C10H18Cu2N4O10 (P-1): calculated and measured properties

Volume. Calculations give 8.85 Å³/atom with r2SCAN+rVV10. In the lab it is 9.18 Å³/atom (120 K, diffraction).